We ran SevenNet-l3i5 (machine-learned potential) on CoIrCuAl (space group I$\bar{4}$m2) and found that its softest optical mode frequency at q = 0 (negative if unstable) is 121.1 cm⁻¹.
When KLaTi2O6 (space group Amm2) (-1% uniaxial strain along [001]) is calculated with PBE, the softest optical mode frequency at q = 0 (negative if unstable) is 12.43 cm⁻¹, the mean electronic dielectric constant ε$_{∞}$ is 6.208 and the zero-frequency electronic refractive index (directional average) is 2.492.
When rhombohedral SbI3 (space group R-3) (+2% biaxial strain in the (0001) plane) is calculated with PBE+D3(BJ), the softest optical mode frequency at q = 0 (negative if unstable) is 35.54 cm⁻¹, the mean electronic dielectric constant ε$_{∞}$ is 7.373 and the zero-frequency electronic refractive index (directional average) is 2.715. Measurements on unstrained SbI3 (R-3) find an electronic permittivity of 5.3 (in the basal plane) and a refractive index of 2.78 (at 589 nm, 298 K).
We ran PET-OMat-S (machine-learned potential) on TiTa2W2C5 (space group Imm2) and found that its softest optical mode frequency at q = 0 (negative if unstable) is 13.77 cm⁻¹.
When CrNbSe$_{2}$O$_{10}$ (space group P4) is calculated with CHGNet 0.3.0 (machine-learned potential), the softest optical mode frequency at q = 0 (negative if unstable) is 68.24 cm⁻¹.
We ran EAM (force field) on Ti$_{2}$W$_{2}$NiCu$_{3}$ (space group I4mm) (remark: doubtful: it relaxed to a cell whose proportions differ from the given one's by over 8%) and found that its softest optical mode frequency at q = 0 (negative if unstable) is 101.2 cm⁻¹.
We ran PBEsol on ordered Cd$_{0.75}$Zn$_{0.25}$Se$_{0.5}$Te$_{0.5}$ (space group P3m1) (-4.5% uniaxial strain along [0001]) and found that its softest optical mode frequency at q = 0 (negative if unstable) is 18.16 cm⁻¹.
We ran PBEsol on wurtzite AlN (space group P6$_{3}$mc) (+2% uniaxial strain along [11-20]) and found that its softest optical mode frequency at q = 0 (negative if unstable) is 232.9 cm⁻¹.
We ran r2SCAN on a 2D slab of ordered W$_{0.5}$Mo$_{0.5}$SSe (+0.8% uniaxial strain along a shortest lattice vector) and found that its softest optical mode frequency at q = 0 (negative if unstable) is 117.4 cm⁻¹.
When LiBeAs (space group P4/nmm) is calculated with PBEsol+D3(BJ), the softest optical mode frequency at q = 0 (negative if unstable) is 112.8 cm⁻¹.
When Pt$_{2}$CuAl (space group P4/mmm) (+3.6% uniaxial strain along [001]) is calculated with EAM (force field) (remark: doubtful: it relaxed to a cell whose proportions differ from the given one's by over 8%), the softest optical mode frequency at q = 0 (negative if unstable) is 90.39 cm⁻¹.
When ordered Sc$_{0.5}$In$_{0.25}$Al$_{0.25}$N (space group I$\bar{4}$m2) (-0.8% biaxial strain in the (100) plane) is calculated with PBEsol, the softest optical mode frequency at q = 0 (negative if unstable) is -149.1 cm⁻¹, the mean electronic dielectric constant ε$_{∞}$ is 8.538 and the zero-frequency electronic refractive index (directional average) is 2.922.
We ran PBEsol on Fe3GaN (space group Pm-3m) and found that its softest optical mode frequency at q = 0 (negative if unstable) is 155.2 cm⁻¹.
When ScYN$_{2}$ (space group R$\bar{3}$m) is calculated with PET-OMat-S (machine-learned potential), the softest optical mode frequency at q = 0 (negative if unstable) is 116.1 cm⁻¹.
We ran PET-OMAD-S (machine-learned potential) on YAlN$_{2}$ (space group P3m1) and found that its softest optical mode frequency at q = 0 (negative if unstable) is 32.90 cm⁻¹.
When rock-salt HfN (space group Fm$\bar{3}$m) (-2% uniaxial strain along [001]) is calculated with SevenNet-0 (machine-learned potential), the softest optical mode frequency at q = 0 (negative if unstable) is 334.4 cm⁻¹.
When BaMg$_{2}$P$_{2}$ (space group P$\bar{3}$m1) is calculated with PET-OMat-S (machine-learned potential), the softest optical mode frequency at q = 0 (negative if unstable) is 97.97 cm⁻¹.
We ran LDA on inverse perovskite Sr$_{3}$NSb and found that its softest optical mode frequency at q = 0 (negative if unstable) is 79.99 cm⁻¹.
We ran MACE-MPA-0 (machine-learned potential) on ordered SrHf$_{0.5}$Ti$_{0.5}$O$_{3}$ (space group Amm2) and found that its softest optical mode frequency at q = 0 (negative if unstable) is 69.55 cm⁻¹.
We ran PBEsol+D3(BJ) on Cd$_{2}$HgS$_{2}$Se (space group Cm) and found that its softest optical mode frequency at q = 0 (negative if unstable) is 24.06 cm⁻¹.
When Ta$_{3}$Zr$_{2}$N$_{5}$ (space group R$\bar{3}$m) is calculated with MACE-MPA-0 (machine-learned potential), the softest optical mode frequency at q = 0 (negative if unstable) is 30.09 cm⁻¹.
When ZrSiTe (space group P4/nmm) (+0.5% biaxial strain in the (100) plane) is calculated with PBE+D3(BJ), the softest optical mode frequency at q = 0 (negative if unstable) is 89.60 cm⁻¹.
We ran PBEsol on a 2D slab of Bi$_{2}$S$_{3}$ and found that its softest optical mode frequency at q = 0 (negative if unstable) is 42.40 cm⁻¹.
When Pb$_{2}$HfSnO$_{6}$ (space group I4/m) is calculated with MACE-MPA-0 (machine-learned potential), the softest optical mode frequency at q = 0 (negative if unstable) is -78.77 cm⁻¹.